Computed values

AuScO2 in R-3m | hybrid DFT (HSE06) | computed lowest direct bandgap: 2.95 eV | bandgap calculated with spin–orbit coupling (SOC): 2.70 eV
Lu16NiTi15O56 in R-3m, start: r²SCAN | GW (G0W0 from r2SCAN) | computed E_g: 3.24 eV
Cu2MoO4 in Fddd, (001) surface | DFT (r2SCAN) | VBM depth below vacuum: 5.48 eV
Ca7Pb2Ge7F48 in R3 | DFT (r2SCAN) | V/N: 15.5 A^3/atom
CuReO4 in I-4 | r2SCAN+U+rVV10 | bulk elastic modulus: 14 GPa [experimental value: CuReO4 (I41cd): bulk modulus = 26 GPa (295 K, synchrotron X-ray diffraction in a diamond anvil cell with helium)]
ScNb5C6 in C2/m, (10-1) surface | DFT (r2SCAN) | work function φ: 3.51 eV
LaBiO4 in P2_1/c | hybrid DFT (HSE06) | computed lowest direct bandgap: 2.20 eV
BaAs2N4 in I422 | hybrid DFT (HSE06) | E_f: 0.09 eV/atom
CaSi4O9 in P-1 | hybrid DFT (HSE06) | computed lowest direct bandgap: 6.86 eV
CoNiPt2 in P4/mmm | DFT (r2SCAN) | modulus of rigidity (G): 104 GPa | elastic modulus: 271 GPa
nantokite (CuCl) | DFT (r2SCAN) | D_calc: 4.28 g/cm³ | cohesive energy E_c: 3.13 eV/atom [experimental value: density = 4.19 g/cm³, cohesive energy = 3.131 eV per atom (298 K)]
Ti4Co7Ge4 in Fd-3m | DFT (r2SCAN) | largest site-resolved magnetic moment: 1.13 μ_B | μ_0M: 0.31 T | Fermi-level spin polarization magnitude: 100 % | energy of the lowest non-ferromagnetic order relative to the ferromagnetic state: -4 meV per magnetic atom